At the r2SCAN+rVV10 level, a (10-1) slab of InLu3Se6 (space group C2/m, monoclinic) shows a surface energy of 0.55 J/m².
At the optB86b-vdW level, 1T-zirconium ditelluride (space group P-3m1, trigonal) shows an exfoliation energy of 27.2 meV/Å².
According to G0W0@r2SCAN, lithium orthotantalate (space group I-43m, cubic) has a least direct gap by G0W0 from r2SCAN of 7.15 eV and an excess of the least direct gap over the band gap by G0W0 from r2SCAN of 0.00 eV. As measured, Li3TaO4 (alloy, Fm-3m) has a smallest direct gap of 4.95 eV (diffuse reflectance).
According to our DFT code (LDA), H/I-terminated Si(111) (H:I = 2:1, ε = +0.8%) (remark: counted from the hydrogen-terminated face) has an added surface stress of 0.147 N/m.
At the r2SCAN+rVV10 level, MgCa2O2Br2 (space group P3m1, trigonal) shows a formation energy of -2.40 eV per atom.
At the PET-MAD (on structures that it relaxed, not DFT) level, a (110) slab of CoBaN (space group Cmcm, orthorhombic) shows a barrier to splitting gaseous NH3 by a learned potential, which relaxed the structures of 0.00 eV and a barrier to splitting adsorbed NH3 by a learned potential, which relaxed the structures of 0.61 eV.
According to HSE06+D3, IrPTe (space group Pbca) has a magnetic moment of 0.00 μB per atom.
According to HSE06, HfGeS4 (space group C2/m, monoclinic) has a theoretical band gap of 2.02 eV.
According to PBE, H–Si–Si(O)–H dimers at −0.5% strain has a strain and crowding energy of 1.11 eV per dimer and an ionisation energy of 4.82 eV.
According to r2SCAN+rVV10, against HSE06's band edges, interstitial H (H(i)) in lutetium(III) telluride (space group Fddd, orthorhombic) has a defect's donor level, below the conduction-band bottom of 0.64 eV, an interstitial hydrogen's acceptor level above the valence-band top of 0.47 eV and a defect's deepest level, from the nearer band edge of 0.47 eV.
At the VASP (PBEsol, Makov-Payne) level, C in Al32Ga16N48 at −1% strain shows a (+/−) depth of 0.280 eV and an optical ionisation energy of 1.76 eV.
At the r2SCAN level, PaIr3B2 (space group C2/m) shows a volume of 14.1 Å³ per atom.
According to r2SCAN+D4, beta-HfNBr (space group R-3m) has a magnetic moment of 0.00 μB per atom.
According to HSE06, chalcopyrite-type CuPN2 has a theoretical band gap of 3.27 eV.
At the VASP (HSE06 on PBE+U geometries) level, an impurity atom of zinc in the AlN lattice shows a level above the valence edge of 0.9162 eV and a luminescence energy of 4.15 eV.
At the effective-mass theory with HSE06 parameters and dopant level level, GaAs with 2.3×10¹³ cm⁻³ Ge at +0.6% strain shows a binding energy of 25.9 meV and a rms radius of 3.67 nm.
At the PBE level, Sr2Pd2Al (space group Immm) shows a density of 5.49 g/cm³, an energy above competing phases of 14 meV/atom, a cohesive energy of 3.48 eV/atom and a states at Fermi level of 0.45 per eV per atom.
At the r2SCAN level, the (001) surface of BaPd2Ge (space group Pmmn) shows a work function of 1.65 eV.
At the r2SCAN level, zinc hexafluorostannate (space group Pn-3, cubic) shows a magnetic moment of 0.00 μB per atom.
According to r2SCAN, a neutral vacancy on the O sublattice (V(O)) in trirutile-type Al2TeO6 has a change of the net moment by a vacancy of 0.00 μB.
At the HSE (33% exact exchange) defect energies in mass action level, sodium-doped SnS with a dopant concentration of 10^18.75 cm⁻³, grown at 480 °C and anion share 1 shows a log10 of the holes per cm³ of 19.13, a log10 of the compensating charge per cm³ of 13.63 and a supersaturation of -0.245 eV.
At the r2SCAN+rVV10 level, the (112) surface of Ni2B (space group I4/mcm) (no spin) shows a surface energy of 2.87 J/m².
According to PBEsol, Pt2SmB2C (space group I4/mmm, tetragonal) (compare: mixture) (remark: 4f levels left out) has a volume in PBEsol of 12.82 Å³ per atom and a formation energy in PBEsol of -0.652 eV per atom.
According to our DFT code (PBE-D4), TON-type SiO2 with 1 CF2 bridges has a static permittivity of 3.66, a binding of H2O of 37.7 kJ/mol and a density of 2.02 g/cm³.
According to PBE, A-type CoSi2/Si (Ni first, doping 3 × 10²⁰ cm⁻³) has a work of separation of 2.37 J/m².
According to r2SCAN, SrAlO(BO3) (space group Pccn) has a depth of the self-trapped hole's level of 2.64 eV and a hole self-trapping energy of 1.10 eV.
At the r2SCAN level, lanthanum borogermanate stillwellite (space group P31, trigonal) shows a volume of 12.2 Å³ per atom. Measurements on it find a volume of 12.23 Å³/atom (diffraction).
According to r2SCAN, Pd9B (space group P-31m, trigonal) (remark: the magnetic order is undecided) has a magnetic moment of 0.07 μB per atom.
According to r2SCAN, Ca2TiS4 (space group Cmmm) has a density of 2.53 g/cm³.
At the r2SCAN level, U3PbRb4O12 (space group Im-3m, cubic) shows a density of 7.12 g/cm³, an energy above competing phases of -7 meV/atom and a cohesive energy of 5.63 eV/atom.
According to r2SCAN+rVV10, HgBiO2Cl (space group R-3m, rhombohedral) has a formation energy of -0.86 eV per atom.
At the band alignment in G0W0 (on r2SCAN's bands) level, a (11-1) slab of TlSbF8 (space group P-1, triclinic) shows an ionisation energy by G0W0 of 12.45 eV and an electron affinity by G0W0 at the most stable face of 5.81 eV.